Q: What does PBEsol give for CaCd2ZnO4 [P3m1]?
A: The CBM effective mass is 0.13 m0.

Q: What does MACE-MPA-0 (machine-learned potential) give for monoclinic ordered W0.5Mo0.5 [P2_1/m, monoclinic]?
A: The mean atomic volume is 15.9 Å³ per atom.

Q: What does PBE give for trigonal CuCo [P3m1, trigonal] (on the lattice of RhCo)?
A: The Drude plasma energy ħω_p along the c axis is 5.441 eV, the directionally averaged resistivity–mean free path product is 8.777 10⁻¹⁶ Ω m², the in-plane ρλ product is 7.616 10⁻¹⁶ Ω m² and the ρλ product along [001] is 12.63 10⁻¹⁶ Ω m².

Task: estimate the PBE+U result for tetragonal Cs2RbMn2F7 [I4/mmm, tetragonal].
Answer: formation enthalpy -3.01 eV/atom

Task: estimate the HSE06 result for a 2D slab of ZrSSe.
Answer: ionisation energy 7.17 eV

Task: estimate the PBEsol result for Hf2TaNbC4 [Imm2].
Answer: near-Fermi-level density of states (DOS, window half-width ≈ 0.4 eV) 0.278 states/eV per atom

Q: What does mBJ give for KYHf2O6 [Amm2] (on the lattice of KLaHf2O6)?
A: The CBM effective mass is 1.53 m0.

Experimentally, La2O3 (C-form, Ia-3) has an optical gap of 5.6 eV (film, onset of strong absorption, UV absorption edge).
Task: estimate the PW91 result for A-type lanthanum oxide.
Answer: computed smallest direct gap 3.991 eV

Task: estimate the WC result for NbVN2 [P4/mmm].
Answer: near-Fermi-level density of states (DOS, window half-width ≈ 0.2 eV) 0.729 states/eV per atom and Fermi velocity averaged over the Fermi surface 4.865 10⁵ m/s

Task: estimate the PBEsol result for Hf2Nb2Mo2C5 [Cm] (-1.6% biaxial strain in the (001) plane).
Answer: mean atomic volume 11.7 Å³ per atom

Q: What does PBEsol give for tetragonal HfSnO4 [P4/mmm, tetragonal]?
A: The mean atomic volume is 10.8 Å³ per atom.

Task: estimate the optB88-vdW result for tetragonal MgO (magnesium oxide) [P4/mmm, tetragonal].
Answer: CBM effective mass 0.36 m0

Q: What does MACE-MPA-0 (machine-learned potential) give for tetragonal NiCuAl2 [P4/mmm, tetragonal]?
A: The isotropic shear modulus μ (Hill approximation) is 50.85 GPa, the Young's modulus (Voigt–Reuss–Hill average) is 136.8 GPa, the elastic modulus C11 is 182.0 GPa, the elastic modulus C12 is 128.7 GPa, the elastic modulus C13 is 136.2 GPa and the elastic modulus C33 is 162.6 GPa.

Task: estimate the r2SCAN+rVV10 result for orthorhombic MoGeSi [Cmcm, orthorhombic] (-2% biaxial strain in the (010) plane).
Answer: near-Fermi-level density of states (DOS, window half-width ≈ 0.2 eV) 0.112 states/eV per atom

Task: estimate the PBEsol result for tetragonal ordered W0.5Mo0.5O3 [P4cc, tetragonal] (-1% biaxial strain in the (100) plane).
Answer: c lattice constant 7.894 Å, mass per unit volume 5.893 g cm⁻³, average nearest-neighbour interatomic distance 1.812 Å, first-shell W bond distance (max.) 1.898 Å and (100) out-of-plane strain 0.234 %

Task: estimate the optB86b-vdW result for PbSnGe2 [P-4m2].
Answer: formation enthalpy 0.17 eV/atom

Task: estimate the LDA result for SnZnSSe [P-6m2] (at 4 GPa) (remark: doubtful: the gap is so narrow that the bands may be crossed or inverted).
Answer: computed electronic band gap 0.13 eV

Task: estimate the PET-OMat-S (machine-learned potential) result for rhombohedral ordered AlP0.4As0.6 [R3m, rhombohedral].
Answer: formation enthalpy -0.53 eV/atom

In the lab, ZnSe (F-43m) shows a static permittivity of 9.1 (clamped).
Q: What does PBEsol give for 2H-zinc selenide (remark: doubtful)?
A: The static dielectric constant is 10.0.

Task: estimate the MACE-MPA-0 (machine-learned potential) result for orthorhombic ordered K0.5Li0.5TaS3 [Cmmm, orthorhombic] (remark: without LO-TO splitting).
Answer: highest optical phonon frequency at Γ 413 cm^-1

In the lab, Cu2HgI4 (I-42m) shows a band gap of 1.96 eV (film, optical measurement).
Q: What does PBE give for β-copper(I) tetraiodomercurate(II) (+1.2% uniaxial strain along [110])?
A: The computed smallest direct gap is 0.585 eV.

Q: What does PBEsol give for rhombohedral ordered In0.5Sc0.25Al0.25N [R3m, rhombohedral] (+0.5% biaxial strain in the (0001) plane)?
A: The strain energy per atom is 0.717 meV per atom and the ⟨σ∥⟩ (tension positive) is 2.265 GPa.

Task: estimate the PBE result for trigonal CdSiN2 [P3m1, trigonal] (at 10 GPa).
Answer: mean atomic volume 11.6 Å³ per atom

When Mg (P63/mmc) is measured, the shear modulus is 16.2 GPa and the Poisson's ratio is 0.279 (polycrystal, ultrasonic sound velocities). When Mg (hcp, P63/mmc) is measured, the Young's modulus is 44 GPa.
Q: What does EAM (force field) give for cubic Mg (magnesium) [Im-3m, cubic]?
A: The isotropic shear modulus μ (Hill approximation) is 19.22 GPa, the Young's modulus (Voigt–Reuss–Hill average) is 51.85 GPa, the ΔE relative to P63/mmc is 7.13 meV per atom and the Poisson's ratio (Hill) is 0.349.

Q: What does PBEsol give for Nb [Fm-3m]?
A: The near-Fermi-level density of states (DOS, window half-width ≈ 0.2 eV) is 1.462 states/eV per atom and the Fermi velocity averaged over the Fermi surface is 5.264 10⁵ m/s.

Experimentally, VPt2 (Immm) has a formation enthalpy of -111.6 kJ/mol (direct synthesis calorimetry at 1473 K).
Q: What does PBE give for MoPt2-type VPt2 (remark: doubtful: it includes the strain energy of another functional's geometry)?
A: The formation enthalpy is -0.54 eV/atom.

Q: What does r²SCAN give for orthorhombic Ba2TiSnO6 [Amm2, orthorhombic] (-2% uniaxial strain along [001])?
A: The mean atomic volume is 13.5 Å³ per atom.

Task: estimate the PBE result for monoclinic CdZn2Te3 [Cm, monoclinic] (Cm order with 50% unlike pairs).
Answer: mass per unit volume 5.472 g cm⁻³, average nearest-neighbour interatomic distance 2.706 Å, a 16.61 Å, length of lattice vector b 4.459 Å, c lattice constant 10.65 Å and β (conventional cell) 105.7 deg

Task: estimate the RPBE result for double perovskite Cs2NaYBr6.
Answer: computed smallest direct gap 4.236 eV

Q: What does PBEsol give for cubic CsMgF3 (cesium magnesium fluoride) [Pm-3m, cubic] (+2.4% biaxial strain in the (001) plane)?
A: The strain energy per atom is 4.754 meV per atom and the ⟨σ∥⟩ (tension positive) is 2.426 GPa.

In the lab, BaTiO3 (Pm-3m) shows a band gap of 3.41 eV (thermal gap from high-temperature equilibrium conductivity (above 600 C), conductivity minimum vs PO2).
Q: What does PBE give for cubic perovskite barium titanate?
A: The computed electronic band gap is 1.70 eV.

Q: What does PBEsol give for orthorhombic GeSi2O6 [C222, orthorhombic] (at 9 GPa)?
A: The mean atomic volume is 13.6 Å³ per atom.